We ran DFT-LDA on PbSnSeTe (P4/mmm, No. 123) (-1.5% biaxial strain in the (001) plane) and found that its E_strained − E_unstrained is 6.410 meV atom⁻¹ and its average in-plane stress (tensile positive) is -2.481 GPa. We ran DFT (PBE) on WNb2CrN4 (P-3m1) (remark: not the ground state) and found that its volume is 10 Å3/atom. We ran DFT (r2SCAN) on ordered Mg0.5Zn0.5O (P3m1, No. 156) (at 5 GPa) and found that its calculated band gap is 2.4 eV. When Mg0.5Zn0.5O (alloy) is measured, the band gap is 4.5 eV (film, metastable solid solution). We ran PBE+D3(BJ) on As2Sb2SeTe5 (Cm) and found that its calculated band gap is 0.0 eV. When wurtzite LiBr is calculated with PET-MAD-S 1.6 (machine-learned potential) (remark: without LO-TO splitting), the highest-frequency Γ mode without LO–TO splitting is 338 1/cm. In the lab, LiBr (Fm-3m) shows a highest zone-centre phonon of 171 cm⁻¹ (film, 295 K, far-infrared transmission minimum). When K2GeBr6 (P4/mnc, No. 128) is calculated with DFT (PBE), the volume is 33 Å3/atom. We ran DFT (PBE) on orthorhombic ZnSiN2 (remark: without LO-TO splitting) and found that its highest-frequency Γ mode without LO–TO splitting is 909 1/cm. When HfZr2O6 (I4/mmm, No. 139) (at 12 GPa) is calculated with DFT (PBEsol), the calculated band gap is 3.5 eV. When ordered Mg0.5Zn0.5Se (R3m, No. 160) (at 4.5 GPa) is calculated with GLLB-SC, the orientationally averaged effective hole mass (harmonic average) is 0.395 m₀. When Ag2HfMoF12 (Cmmm, No. 65) (-1% uniaxial strain along [010]) is calculated with rev-vdW-DF2, the d_max from Ag to its first coordination shell is 2.467 Å and the avg. transverse strain εT is 0.129 %. When Mo3ReS5Se3 (P3m1, No. 156) (+3% uniaxial strain along [1-100]) is calculated with PBE+D3(BJ), the unit cell dimension a is 3.278 Å, the c-axis lattice parameter is 24.33 Å, the density is 6.515 g/cm^3, the nearest-neighbor distance averaged over all atoms is 2.438 Å, the shortest Mo–neighbor distance in the first coordination shell is 2.405 Å and the d_max from Mo to its first coordination shell is 2.545 Å. When AlGaMgO4 (R3m, No. 160) is calculated with DFT-LDA, the calculated band gap is 3.0 eV. We ran DFT (PBEsol) on Bi2TiAlO6 (Amm2, No. 38) (+1% uniaxial strain along [010]) and found that its volume is 12 Å3/atom. When CsInBrF2 (Imm2, No. 44) is calculated with DFT (PBE), the min. optical phonon freq. at Γ (imag. as negative) is -26.97 1/cm and the one-third of the trace of the high-frequency dielectric tensor is 3.099. When a 2D form of Sc2SeTe2 (+3% uniaxial strain in its plane, at right angles to a shortest lattice vector, other dimensions held) is calculated with DFT (r2SCAN), the electron affinity χ is 4.7 eV. When Rb2CdSe2O6 (R-3m, No. 166) is calculated with DFT-LDA, the static εr is 8.